boron nitride (R-3m)
functional: rev-vdW-DF2
net moment: 0.0 μB per atom

Ge1 Mo4 Se8(100) surface (F-43m)
functional: r2SCAN+rVV10
work function: 4.7 eV

Co4 Mn1 Y1 (F-43m)
functional: DFT (r2SCAN)
largest atomic moment: 3.95 μB
magnetisation: 1.41 T
size of the spin polarisation at Fermi level: 77 %
lead of parallel spins over the best other order: 97 meV per magnetic atom

Ge1 O8 Ti3(100) surface (P-4m2)
functional: r2SCAN+rVV10
surface energy: 1.1 J/m²

nitrogen trifluoride (I-43m)
functional: r2SCAN+rVV10
density: 2.08 g/cm³
cohesive energy: 2.39 eV/atom

O1 Sc6 Sn2 (P-3m1)
functional: DFT (r2SCAN)
remark: the magnetic order is undecided
net moment: 0.5 μB per atom

Cu1 Ga1 Se1 Te1 (Cc)
functional: r2SCAN+rVV10
density: 5.85 g/cm³
energy above competing phases: 14 meV/atom
cohesive energy: 3.52 eV/atom

Au4 Cs1 Ga4(130) surface (I4/m)
functional: DFT (r2SCAN)
surface energy: 0.6 J/m²

BPH4 (Amm2)
functional: G₀W₀@r2SCAN
calculated excess of the least direct gap over the band gap by G0W0, before the exciton: 0.07 eV

Cs4Hg3ZnGa4Te12 (C2/c)
functional: r2SCAN+rVV10
net moment: 0.0 μB per atom

Hg4 Na1 Pd3 Tl1(0001) surface (P6/mmm)
functional: DFT (r2SCAN)
surface energy: 0.5 J/m²

Li2 O6 Ti1 W1 (R3)
functional: r2SCANh
energy of formation: -2.7 eV per atom

ordered SiAs0.5P0.5 (R3m)
functional: hybrid DFT (HSE06)
calculated band gap: 0.8 eV

As4 Si3(100) surface (I-42m)
functional: r2SCAN+rVV10
surface energy: 0.9 J/m²

rock-salt radium selenide
functional: DFT (r2SCAN)
shear modulus: 20 GPa
Young's modulus: 51 GPa

α-PbO2-type tin dioxide
functional: DFT (r2SCAN)
calculated Kane energy of the transition across the least direct gap: 0.65 eV

Hf1 Mg2 N2 (R-3m), spin-orbit: if heavy
functional: the Boltzmann equation for a metal (on r2SCAN's electron-phonon coupling, with PBEsol's spin-orbit correction)
phonon-limited resistivity at 300 K: 14.10 μΩ cm
phonon-limited resistivity at 300 K along the best direction in r2SCAN, with any correction for spin-orbit coupling: 9.73 μΩ cm
ratio of the highest to the lowest resistivity by direction in r2SCAN, with any correction for spin-orbit coupling: 14.21
mean free path of electrons at 300 K in r2SCAN, with any correction for spin-orbit coupling: 21.2 nm
Drude lifetime of the electrons at 300 K in r2SCAN, with any correction for spin-orbit coupling: 27.2 fs

Cu1 Li4 Si2 Zn1 (P-6m2)
functional: DFT (r2SCAN)
density: 2.91 g/cm³
energy above competing phases: 21 meV/atom
cohesive energy: 2.91 eV/atom
states at Fermi level: 0.14 per eV per atom

pyrite-type rhodium ditelluride
functional: optB88-vdW
volume: 23 Å³ per atom
measured: volume = 22.27 Å³/atom (diffraction)

Al5 Se8 (F-43m)
functional: r2SCAN+rVV10
density: 4.53 g/cm³
energy above competing phases: 68 meV/atom
cohesive energy: 3.99 eV/atom
states at Fermi level: 0.59 per eV per atom

In2AsP (P-4m2)
functional: hybrid DFT (HSE06)
calculated least direct gap: 0.89 eV

Hf2 Mo1 O1 Zr1 (P4/mmm)
functional: DFT (r2SCAN)
volume: 17 Å³ per atom

Ag1 I2 Tl1 (I4/mcm)
functional: r2SCAN+rVV10
energy of formation: -0.5 eV per atom

ordered ZnZr0.9375Ti0.0625N2 (P1)
functional: DFT (r2SCAN)
hydrostatic piezoelectric coefficient: 62.7 pC/N
largest piezoelectric shear coefficient: 221.6 pC/N
largest coupling of a shear thickness vibration: 59.7 %